At the EAM (force field) level, Fe2PtPd in I4/mmm shows a c44 of 91.54 GPa, a Hill-averaged Poisson ratio of 0.369, a speed of sound (longitudinal, polycrystalline) of 4.516 km s⁻¹, a transverse sound velocity vt of the polycrystalline aggregate of 2.055 km s⁻¹ and a Debye temperature from elastic constants of 293.4 K.
At the EAM (force field) level, tetragonal CoCuAl₂ in P4/mmm, No. 123 (under 5 GPa pressure) shows a V/N of 12.8 Å³/atom.
According to r2SCAN+rVV10, NaSn2As2 in R-3m has a density of states within about 0.2 eV of the Fermi energy of 0.288 states/eV per atom.
At the rev-vdW-DF2 level, rhombohedral In₄AlP₅ in R3m, No. 160 shows a calculated band-gap energy of 0.67 eV. Measurements on Al0.2In0.8P (P63mc) find a band gap of 1.8 eV (nanostructure, 300 K, broad cathodoluminescence peak assigned to the shell).